Calculated properties

At the DFT-PBEsol level, YGdAs2 (space group R-3m, no. 166) shows a volume of 24 Å³ per atom.

According to r2SCAN+rVV10, Bi2AlSe4 (space group R-3m, no. 166) has a volume of 25 Å³ per atom.

At the DFT (r2SCAN) level, CuAl2-type In2Ag (-1.5% uniaxial strain along [001]) shows a volume of 22 Å³ per atom. Measurements on unstrained In2Ag (I4/mcm) find a volume of 22.17 Å³/atom (diffraction).

According to DFT (r2SCAN), W2ZnY2Pb2O12 (space group R-3, no. 148) (+1% biaxial strain in the (0001) plane) has a volume of 13 Å³ per atom.

According to DFT (r2SCAN), pyrite-type PtN2 (-0.8% biaxial strain in the (001) plane) has a volume of 9 Å³ per atom.

According to MACE-MPA-0 (machine-learned potential), V2PbO6 (space group P-31m, no. 162) has a volume of 13 Å³ per atom.

At the PET-OMat-S (machine-learned potential) level, V2ZrS (space group Cmcm, no. 63) shows a volume of 15 Å³ per atom.

At the MACE-MPA-0 (machine-learned potential) level, MnSn2 (space group I4/mcm) shows a volume of 20 Å³ per atom. Measurements on MnSn2 (I4/mcm) find a volume of 19.94 Å³/atom (157 K, diffraction).

At the PET-OMat-S (machine-learned potential) level, Cd2Pd2Ba3 (space group Immm, no. 71) shows a volume of 34 Å³ per atom.

According to DFT (r2SCAN), CoCeGeH (space group P4/nmm, no. 129) (-2.4% biaxial strain in the (110) plane) has a volume of 14 Å³ per atom. As measured, unstrained CoCeGeH (P4/nmm) has a volume of 15.78 Å³/atom (diffraction).

According to DFT (r2SCAN), GaMnB (space group Cmmm, no. 65) has a volume of 11 Å³ per atom.

According to MACE-MPA-0 (machine-learned potential), NiLaGe (space group P6_3/mmc, no. 194) has a volume of 22 Å³ per atom.